Experimentally, PtFe3 (Pm-3m) has an ordered moment of 2.7 μB (for Fe). According to GGA-PBE, L12-ordered PtFe3 has a density of states within about 0.2 eV of the Fermi energy of 1.128 states/eV per atom, a spin polarization near E_F of -37.96 % and a largest local spin magnetic moment μ_spin of 2.598 μ_B.
At the GGA-PBEsol level, hexagonal In2Ca (P63/mmc) (-2.4% biaxial strain parallel to (0001)) shows a density of states within about 0.2 eV of the Fermi energy of 0.139 states/eV per atom, an energy relative to the unstrained structure of 13.51 meV per atom and a mean in-plane stress σ_∥ (positive = tensile) of -3.410 GPa.
According to GGA-PBE, tetragonal NbRuSr2O6 (I4/m) has a density of states within about 0.2 eV of the Fermi energy of 0.335 states/eV per atom, a spin polarization near E_F of -76.65 % and a largest local spin magnetic moment μ_spin of 0.722 μ_B.
At the LDA level, trigonal SiC (P3m1) shows a density of states within about 0.2 eV of the Fermi energy of 0.162 states/eV per atom.
At the GGA-PBE level, C54 TiSi2 (Fddd) (+2.25% uniaxial deformation along [010], cell otherwise fixed) shows a density of states within about 0.2 eV of the Fermi energy of 0.368 states/eV per atom.
According to GGA-PBEsol, tetragonal Sn2AuAgNi4 (P4/mmm) has a density of states within about 0.2 eV of the Fermi energy of 0.561 states/eV per atom.
At the GGA-PBE level, ZrHfSi2 (Pmmn) shows a density of states within about 0.2 eV of the Fermi energy of 0.416 states/eV per atom.
According to r²SCAN+D3(BJ), orthorhombic Sn3CdO4 (Pmm2) (4.5 GPa) (remark: doubtful) has a density of states within about 0.2 eV of the Fermi energy of 0.085 states/eV per atom.